First-principles data

LuMoO4Cl (space group P-1) / HSE / calculated Eg (direct): 4.39 eV
KBi2Br7 (potassium bismuth bromide) (space group P-1) / HSEsol / calculated Eg (direct): 3.73 eV / calculated band gap with SOC: 2.87 eV / density: 4.39 g/cm³ / energy above the convex hull of competing phases: 11 meV atom⁻¹
K2CoO3 (potassium cobalt oxide) (space group Cmce) / HSE / calculated Eg (direct): 3.15 eV / density: 2.97 g/cm³
lithium metaborate (space group C222) / r²SCAN / calculated Eg (direct): 8.12 eV; vs measured: LiBO2 (P21/c): optical gap 7.56 eV (vacuum-UV transmission cutoff)
O'3-NaNiO2 (space group C2/m) / HSE / calculated Eg (direct): 2.51 eV / density: 4.82 g/cm³; vs measured: density 4.72 g/cm³ (monoclinic low-temperature form)
SrPbBr4 (strontium lead bromide) (space group P-1) / HSE / calculated Eg (direct): 4.60 eV
BaCa2F6 (barium calcium fluoride) (space group P6_3/mcm) / HSE / calculated Eg (direct): 8.67 eV
Fe5O7F (space group Cm) / r2SCAN+U / calculated Eg (direct): 2.22 eV
SrAlSbTe4 (space group Pmma) / r²SCAN / calculated Eg (direct): 0.91 eV
CsCu2Cl3 (cesium copper chloride) (space group Cmcm) / r2SCAN+rVV10 / calculated Eg (direct): 2.05 eV; vs measured: CsCu2Cl3 (Cmcm): optical gap 4.33 eV (film, 90 K, optical absorption)
vanadium tetrafluoride (space group I4_1md) / r2SCAN+U / calculated Eg (direct): 1.66 eV
KBiO2 (potassium bismuth oxide) (space group P2/c) / HSE / calculated Eg (direct): 3.22 eV